{"formula": "ZnPb₄SeTe₄", "sg": "No. 8", "xc": "DFT (r2SCAN)", "remark": "without LO-TO splitting", "highest optical phonon frequency at Γ [cm-1]": 177}
{"formula": "GeSn₂Se₂Te", "sg": "No. 42", "xc": "DFT (LDA)", "remark": "doubtful: it includes the strain energy of another functional's geometry", "ΔH_f [eV/atom]": -0.35}
{"formula": "Co₃Pt₂Si₄", "sg": "No. 156", "xc": "DFT (r2SCAN)", "ρ [g/cm3]": 9.222, "mean nearest-neighbour (NN) spacing [Å]": 2.319, "cell parameter a [Å]": 3.693, "lattice parameter c [Å]": 10.36, "avg. 1NN shell distance (Co site) [Å]": 2.366}
{"formula": "SnNiAu₂", "sg": "No. 123", "xc": "DFT (r2SCAN)", "mean atomic volume [Å³/atom]": 16.8}
{"formula": "Al₃CoHf₂", "sg": "No. 194", "xc": "DFT (PBEsol)", "mean atomic volume [Å³/atom]": 15.8}
{"formula": "Al₅Ni₂RuCo₂", "sg": "No. 99", "xc": "N12", "mean atomic volume [Å³/atom]": 11.8}
{"formula": "Mo₄CrNb", "sg": "No. 65", "xc": "hybrid DFT (HSE06)", "lowest q = 0 optical phonon frequency ν_opt (minus sign if imaginary) [cm-1]": 171.7}
{"formula": "Zr2Ag2Mg3Sn", "sg": "Fmmm", "xc": "rMS-RPBEl", "D(E) averaged from about 0.2 eV below to about 0.2 eV above E_F [states/eV per atom]": 0.602}
{"formula": "Zn₂Cd₄MgTe₇", "sg": "No. 44", "case": "under uniaxial strain of +1% in the [100] direction", "xc": "DFT (PBEsol)", "calculated bandgap [eV]": 0.88}
{"formula": "Ti₃STe₅", "sg": "No. 156", "case": "(0001)-plane biaxial strain: +2%", "xc": "r2SCAN+D3(BJ)", "ε_zz (z normal to the (0001) plane) [%]": -1.777}
{"formula": "NbO₂", "sg": "No. 141", "xc": "hybrid DFT (HSE06)", "mean atomic volume [Å³/atom]": 11.6, "experimental value": "NbO2 (I41/a): volume 11.71 Å³/atom (diffraction)"}
{"formula": "C₁₂H₁₀As₂Te₂", "sg": "No. 1", "xc": "DFT (LDA)", "calculated bandgap [eV]": 0.88}
{"formula": "SnSc₄Sb₂Se", "sg": "No. 121", "xc": "DFT (r2SCAN)", "remark": "doubtful", "electron band mass [m₀]": 2.24}
{"formula": "CaC₂", "sg": "No. 139", "case": "under an applied pressure of 8 GPa", "xc": "DFT (PBEsol)", "cell parameter a [Å]": 3.663, "lattice parameter c [Å]": 6.210, "ρ [g/cm3]": 2.554, "mean nearest-neighbour (NN) spacing [Å]": 1.664, "smallest first-neighbour distance of carbon [Å]": 1.257, "longest C bond length in the first coordination shell [Å]": 1.257, "experimental value": "CaC2 (I4/mmm) at ambient pressure: a = 3.88 Å; CaC2 (tetragonal, I4/mmm) at ambient pressure: density 2.204 g/cm³ (X-ray)"}
{"formula": "SrNaSb", "sg": "No. 194", "case": "under uniaxial strain of +1% in the [11̄00] direction", "xc": "DFT (r2SCAN)", "mean atomic volume [Å³/atom]": 32.0}
{"formula": "MgLa₂BaS₅", "sg": "No. 140", "case": "under uniaxial strain of +2% in the [110] direction", "xc": "DFT (PBEsol)", "hole effective mass (harmonic mean over directions) [m₀]": 0.692, "E(ε) − E(0) [meV per atom]": 2.469, "uniaxial stress (tension positive) [GPa]": 1.681}
{"formula": "L10 PtNi", "sg": "P4/mmm", "xc": "OFR2", "D(E) averaged from about 0.4 eV below to about 0.4 eV above E_F [states/eV per atom]": 1.355, "spin polarization P close to the Fermi level [%]": -35.50, "largest on-site spin moment [μ_B]": 0.746, "experimental value": "Ni0.5Pt0.5 (alloy, Fm-3m): ordered moment 0.28 μB (for Ni, magnetic diffuse neutron scattering)"}
{"formula": "Ni₅Fe₃", "sg": "No. 166", "case": "under an applied pressure of 5 GPa", "xc": "DFT (r2SCAN)", "cell parameter a [Å]": 2.477, "lattice parameter c [Å]": 48.60, "ρ [g/cm3]": 8.890, "mean nearest-neighbour (NN) spacing [Å]": 2.473, "smallest first-neighbour distance of iron [Å]": 2.472, "longest Fe bond length in the first coordination shell [Å]": 2.494}
{"formula": "AlMn₄W", "sg": "No. 216", "xc": "hybrid DFT (HSE06)", "remark": "doubtful", "ΔH_f [eV/atom]": 0.44}
{"formula": "IrCaNaH₆", "sg": "No. 129", "case": "(001)-plane biaxial strain: +1.6%", "xc": "DFT (PBEsol)", "electron band mass [m₀]": 0.53}
{"formula": "L12 Co₃Ti", "sg": "No. 221", "xc": "DFT (PBEsol)", "remark": "doubtful", "magnetic moment [Bohr magnetons per atom]": 0.69}
{"formula": "ZnSr₂O₂Cl₂", "sg": "No. 12", "xc": "hybrid DFT (HSE06)", "calculated bandgap [eV]": 5.34, "experimental value": "ZnSr2O2Cl2 (I4/mmm): band gap 3.66 eV (powder, 295 K, diffuse reflectance)"}
{"formula": "AlFe₂Ti", "sg": "No. 123", "xc": "DFT (PBEsol)", "magnetic moment [Bohr magnetons per atom]": 0.14, "experimental value": "AlFe2Ti (phase not stated): saturation moment per atom 0.0275 μB (4.2 K)"}
{"formula": "D022 NbAl3", "sg": "I4/mmm", "case": "+1.5% shear strain between [100] and [001]", "xc": "PBEsol+DMFT", "largest persistent d-electron local moment in the paramagnet [μ_B]": 0.029, "instantaneous d-shell moment (maximum over sites) [μ_B]": 1.699, "quasiparticle mass renormalization": 1.084}